Calculated properties

CSi4 (C2/m, monoclinic)
functional: r²SCAN
mean atomic volume: 15.8 Å^3/atom

CoPtNi (Imm2)
functional: PET-OMat-S (machine-learned potential)
mean atomic volume: 12.6 Å^3/atom

r-Al2Ti
functional: LDA
mean atomic volume: 15.1 Å^3/atom
measured: Al2Ti (Cmmm): volume 16.09 Å³/atom (diffraction)

Cd4ZnSeS4 (Cm)
functional: PW91
mean atomic volume: 25.7 Å^3/atom